Task: estimate the HSE06 result for Cu2HgGeSSe3 [Cm] (at 2 GPa).
Answer: calculated direct gap Eg,dir 0.752 eV

Q: What does PBEsol give for RhSn intermetallic [P213]?
A: The average DOS within approximately ±0.4 eV of the Fermi level is 0.376 states/eV per atom.

Q: What does SCAN give for InRuAs (indium ruthenium arsenide) [P-62m] (on the lattice of MgRuAs)?
A: The average DOS within approximately ±0.2 eV of the Fermi level is 0.559 states/eV per atom.

Task: estimate the SCAN result for ScIn2AlN4 (scandium indium aluminum nitride) [Amm2] (at 4 GPa).
Answer: calculated direct gap Eg,dir 1.737 eV

Q: What does LMBJ give for Au2CaGeSe2Te2 [C2] (remark: doubtful)?
A: The CBM effective mass is 0.97 m_0.

Q: What does PBEsol give for CdB2ZrS3O3 [P1]?
A: The elastic Debye temperature θD is 302.5 K.

Task: estimate the BEEF-vdW result for Al4ZrTiO10 (aluminum zirconium titanium oxide) [Amm2].
Answer: volume 11 Å3/atom

Task: estimate the PBEsol result for Mg8In intermetallic [I4/mmm].
Answer: bulk modulus B0 40 GPa

Task: estimate the PET-OMat-S (machine-learned potential) result for Ru3Ir intermetallic [Pmm2].
Answer: formation energy from the elements 0.0 eV atom⁻¹

Q: What does r²SCAN+rVV10 give for Fe9AlZn2 intermetallic [P-3m1]?
A: The calculated bandgap is 0.0 eV.

Q: What does SevenNet-l3i5 (machine-learned potential) give for Sc2Ni2Si (scandium nickel silicide) [Immm]?
A: The lowest ω_opt(Γ) (< 0 if imaginary) is 128.3 cm^-1.

Q: What does PBEsol give for BaCaNi intermetallic [P21/m] (+1% uniaxial strain along [100]) (remark: without LO-TO splitting)?
A: The ω_max(Γ) is 180 cm^-1.

Q: What does HSE06+D3(BJ) give for HfZrSe2Te2 [Cm] (+3% biaxial strain in the (100) plane)?
A: The volume is 27 Å3/atom.

Task: estimate the MN12-SX result for LiNbO2 [P63/mmc].
Answer: calculated bandgap 2.6 eV

Task: estimate the r2SCAN result for CsRbNa2Ti2O6 [Amm2] (+3.6% uniaxial strain along [100]).
Answer: lowest ω_opt(Γ) (< 0 if imaginary) 45.97 cm^-1, average electronic part of the relative permittivity 3.317 and directionally averaged long-wavelength refractive index 1.821

Q: What does r2SCAN give for Ba2AlBiO6 (barium aluminum bismuth oxide) [Fm-3m]?
A: The volumetric mass density is 7.503 g cm⁻³, the mean nearest-neighbor separation is 2.153 Å, the lattice constant a is 8.128 Å and the average distance from the Al site to its 6 nearest neighbors is 1.953 Å.

Q: What does r2SCAN give for CrB4 [Immm] (+1.6% biaxial strain in the (001) plane, other dimensions held)?
A: The mean nearest-neighbor separation is 1.803 Å, the shortest B nearest-neighbour distance is 1.732 Å and the first-shell B bond distance (max.) is 1.890 Å.

Task: estimate the HSE06+D3(BJ) result for HfPt2S5Se [P3m1].
Answer: calculated bandgap 0.2 eV

Q: What does LDA give for AuCuHgSiS4 [I-4]?
A: The volume is 20 Å3/atom.

Task: estimate the r2SCAN result for ZnBi2TiO6 (zinc bismuth titanium oxide) [R3].
Answer: volume 13 Å3/atom

Task: estimate the r2SCAN result for AgPF4 [P4/mmm].
Answer: formation energy from the elements -1.4 eV atom⁻¹

Task: estimate the PBEsol result for rhombohedral aluminum carbide [R-3m] (+2% biaxial strain in the (10-10) plane) (remark: without LO-TO splitting).
Answer: ω_max(Γ) 808 cm^-1
In experiments on unstrained Al4C3 (R-3m), the highest zone-centre phonon is 864.4 cm⁻¹ (powder, Raman).

Q: What does rev-vdW-DF2 give for SrGa2S4 [I422]?
A: The volume is 24 Å3/atom.

Task: estimate the r2SCAN result for InAl2SbAs2 [Immm] (remark: without LO-TO splitting).
Answer: ω_max(Γ) 253 cm^-1